DFT results

yttrium platinum bismuthide (F$\bar{4}$3m, no. 216) by DFT (PBE) → mean atomic volume 25.6 A^3/atom
ordered SnS$_{0.25}$Se$_{0.25}$Te$_{0.5}$ (C2/m, no. 12) by PET-OMAD-S (machine-learned potential) → mean atomic volume 27.8 A^3/atom
α-silicon nitride, +0.8% biaxial strain parallel to (10$\bar{1}$0) by GFN1-xTB (tight binding) → mean atomic volume 11.5 A^3/atom [measured: unstrained Si3N4 (P31c): volume 10.49 Å³/atom (diffraction)]
ordered Zr$_{0.8}$Hf$_{0.2}$O$_2$ (Immm, no. 71), external pressure of 3 GPa by DFT (r2SCAN) → mean atomic volume 10.8 A^3/atom
Ag$_2$LaLi (P4/mmm, no. 123), ε_[110] = -1.6%, uniaxial by PET-OMAD-S (machine-learned potential) → mean atomic volume 22.9 A^3/atom
NbPtRu$_5$Ta (Pmm2, no. 25) by MACE-MPA-0 (machine-learned potential) → mean atomic volume 15.2 A^3/atom
GaIn3N4 (P-43m) by PET-OMat-S+D3(BJ) (machine-learned potential) → mean atomic volume 14.6 A^3/atom
YScBN3 (P3m1) by DFT (r2SCAN) → mean atomic volume 10.5 A^3/atom
ordered Ga$_{0.6}$Al$_{0.4}$Sb (R3m, no. 160) by DFT (PBEsol) → mean atomic volume 28.8 A^3/atom
α-beryllium sulfate by MACE-MPA-0 (machine-learned potential) → mean atomic volume 12.4 A^3/atom [measured: volume 11.59 Å³/atom (diffraction)]
arsenic trisulfide (P$\bar{1}$, no. 2), ε_[100] = -0.75%, uniaxial by PBE+D3(BJ) → mean atomic volume 23.5 A^3/atom [measured: unstrained As2S3 (P-1): volume 24.42 Å³/atom (diffraction)]
Ba$_4$NbScSe$_8$ (C2/m, no. 12) by DFT (PBEsol) → mean atomic volume 29.7 A^3/atom
AsFe$_2$PSe$_6$ (Cm, no. 8) by rev-vdW-DF2 → mean atomic volume 20.6 A^3/atom
AgGaO$_4$Zn$_2$ (P2/m, no. 10) by DFT (PBEsol) → mean atomic volume 11.3 A^3/atom
rocksalt germanium telluride (Fm$\bar{3}$m, no. 225) by PW91 → mean atomic volume 27.0 A^3/atom [measured: volume 27.16 Å³/atom (diffraction)]
ordered Mg$_{0.5}$Zn$_{0.5}$F$_2$ (Cmmm, no. 65) by SevenNet-0 (machine-learned potential) → mean atomic volume 11.8 A^3/atom
alpha-MnTe (P63/mmc) by RPBE → mean atomic volume 24.8 A^3/atom [measured: volume 25.08 Å³/atom (diffraction)]
Br$_3$K$_2$ (R$\bar{3}$c, no. 167), external pressure of 4 GPa by DFT (PBEsol) → mean atomic volume 28.0 A^3/atom
Mo$_3$Sb$_2$ (R$\bar{3}$m, no. 166) by MACE-MPA-0 (machine-learned potential) → mean atomic volume 19.2 A^3/atom
ordered In$_{1.5}$Al$_{0.5}$O$_3$ (R3, no. 146) by SevenNet-l3i5 (machine-learned potential) → mean atomic volume 12.0 A^3/atom
3R-WS2 (R3m), -0.75% biaxial strain in the (0001) plane by PET-OMat-S+D3(BJ) (machine-learned potential) → mean atomic volume 17.4 A^3/atom [measured: unstrained WS2 (R3m): volume 17.74 Å³/atom (diffraction)]
ordered HgS$_{0.25}$Se$_{0.5}$Te$_{0.25}$ (Cm, no. 8) by DFT (PBEsol) → mean atomic volume 28.7 A^3/atom
cubic silver oxide, +1.6% biaxial strain parallel to (001) by DFT-LDA → mean atomic volume 17.0 A^3/atom [measured: unstrained Ag2O (Pn-3m): volume 17.50 Å³/atom (diffraction)]
ruthenium diselenide (Pa$\bar{3}$, no. 205) by DFT-LDA → mean atomic volume 17.4 A^3/atom [measured: volume 17.42 Å³/atom (diffraction)]
Ba$_2$Cu$_3$LaO$_7$ (Pmmm, no. 47) by MACE-MPA-0 (machine-learned potential) → mean atomic volume 14.3 A^3/atom
Al$_3$Ge (P6$_3$/mmc, no. 194) by DFT (PBE) → mean atomic volume 17.3 A^3/atom
intermetallic TiW₂NbCo₈ (R3m) by MACE-MPA-0 (machine-learned potential) → mean atomic volume 12.4 A^3/atom
zirconium silicon telluride (P4/nmm, no. 129), +0.5% biaxial strain parallel to (100) by PET-OMat-S+D3(BJ) (machine-learned potential) → mean atomic volume 20.4 A^3/atom [measured: unstrained ZrSiTe (P4/nmm): volume 21.66 Å³/atom (295 K, diffraction)]
ordered Hf$_{0.5}$Zr$_{0.5}$NiAl (P$\bar{6}$2m, no. 189) by DFT (PBEsol) → mean atomic volume 15.4 A^3/atom
nickel by DFT (r2SCAN) → mean atomic volume 10.5 A^3/atom [measured: volume 10.94 Å³/atom (diffraction)]
Mo$_2$N$_3$Zr (P$\bar{6}$m2, no. 187) by DFT (PBE) → mean atomic volume 10.7 A^3/atom
lanthanum aluminate (R3, no. 146) by SevenNet-0 (machine-learned potential) → mean atomic volume 12.8 A^3/atom [measured: LaAlO3 (Pm-3m): volume 11.11 Å³/atom (diffraction)]